As measured, MgAl2O4 (cubic spinel, Fd-3m) has a highest zone-centre phonon of 768 cm⁻¹ (single crystal, confocal Raman). We ran GGA-PBEsol on calcium titanate-type MgAl₂O₄ (remark: without LO-TO splitting) and found that its top optical phonon is 786 cm-1.
We ran GGA-PBEsol on Ni₅Au (space group P4/mmm, #123) and found that its elastic constant C13 is 185.5 GPa, its elastic constant C33 is 243.4 GPa, its elastic constant C44 is 114.8 GPa, its largest spin moment on one atom is 0.656 μB, its Poisson's ratio (Hill average) is 0.336 and its longitudinal speed of sound in a polycrystal is 5.214 km/s.
When Zn₃Hg₃Se₂S₄ (space group Cm, #8) is calculated with OFR2, the mean electron mass is 0.06 m_e.
We ran HSE06 on RbK₃Na₂As₂ (space group P3m1, #156) and found that its lowest optical phonon at the zone centre (negative if imaginary) is 49.74 cm⁻¹.
We ran mTASK on Ba₃Bi₂Se₆ (space group R3̄m, #166) (constrained to the Sr₃Bi₂Se₆ lattice) and found that its calculated smallest direct gap is 1.310 eV.
We ran GGA-PBEsol on Y₅Ga (space group P4/mmm, #123) and found that its phonon-limited resistivity at 300 K is 80.2 μΩ cm.
We ran LDA on MoSi2-type Cr₂Al (+2% [100] uniaxial strain, lateral dimensions fixed) (remark: without LO-TO splitting) and found that its top optical phonon is 396 cm-1.
When Sr2VO4 (I4/mmm) is measured, the band gap is 0.2 eV (film, optical conductivity). We ran r²SCAN on alpha-Sr2VO4 (space group I4/mmm) (+1% biaxial strain in the (001) plane) and found that its calculated band gap is 0.00 eV.
In experiments on LuIr (Pm-3m), the volume is 18.50 Å³/atom (diffraction). When LuIr (space group P6₃/mmc, #194) is calculated with N12, the volume is 21.3 Å³/atom.
When zinc blende AlP ((111) plane strained biaxially by +1.5%) is calculated with WC, the energy relative to the unstrained cell is 5.238 meV/atom and the mean in-plane stress, positive in tension is 2.671 GPa.
We ran HSE06 on Cs₃SeO₄H (space group P4̄3m, #215) and found that its lowest optical phonon at the zone centre (negative if imaginary) is 30.84 cm⁻¹.
We ran HSE06 on NbWV₂Si₄ (space group Pmm2, #25) and found that its density of states within about 0.2 eV of the Fermi level is 0.404 states/eV per atom.